Computed values

orthorhombic lanthanum yttrium oxide (Pnma), started as Pnma by MACE-MPA-0 (machine-learned potential) → average volume per atom 15.5 Å^3/atom
Cu₆Pt (R3̄m), at 5 GPa by GFN1-xTB (tight binding) → average volume per atom 13.8 Å^3/atom
B2 YZn (Pm-3m), +2% biaxial strain in the (111) plane by DFT (PBE) → average volume per atom 23.7 Å^3/atom [observed: unstrained YZn (Pm-3m): volume 22.90 Å³/atom (diffraction)]
MgNa₄Te₂Cl₂ (I4/mmm), -1.5% uniaxial strain along [110] by SevenNet-l3i5 (machine-learned potential) → average volume per atom 25.9 Å^3/atom
MnCs₂S₂ (Ibam) by DFT (PBEsol) → average volume per atom 31.7 Å^3/atom [observed: volume 33.54 Å³/atom (diffraction)]
NbTi₃HfN₅ (R3m), +0.5% biaxial strain in the (0001) plane by SevenNet-0 (machine-learned potential) → average volume per atom 10.4 Å^3/atom
PbSiGe₂ (P4̄m2), -1.2% uniaxial strain along [100] by PET-OMat-S (machine-learned potential) → average volume per atom 27.0 Å^3/atom
GaRu₂EuAs (I4mm), +1.5% biaxial strain in the (001) plane by DFT (PBE) → average volume per atom 19.1 Å^3/atom
CuCo₂ (P3̄m1) by MEAM (force field) → average volume per atom 11.4 Å^3/atom
NbAlN2 (P-3m1), +2.4% biaxial strain in the (0001) plane by DFT (r2SCAN) → average volume per atom 10.0 Å^3/atom
Co₂MoB₄ (Immm), -3% uniaxial strain along [001] by DFT-LDA → average volume per atom 7.7 Å^3/atom [observed: unstrained Co2MoB4 (Immm): volume 8.34 Å³/atom (diffraction)]
Cu4In3AlO8 (C2/m), -0.75% biaxial strain in the (001) plane by SevenNet-l3i5 (machine-learned potential) → average volume per atom 13.1 Å^3/atom
TaWSi₄ (Pmma) by SevenNet-0 (machine-learned potential) → average volume per atom 14.4 Å^3/atom
Pb2HfTiO6 (I4/m) by DFT (PBE) → average volume per atom 13.3 Å^3/atom
Zn₄Hg₃MgS₈ (Pm), +1.5% uniaxial strain along [100] by DFT (PBEsol) → average volume per atom 22.0 Å^3/atom
VW3Si8 (Immm) by DFT (r2SCAN) → average volume per atom 13.2 Å^3/atom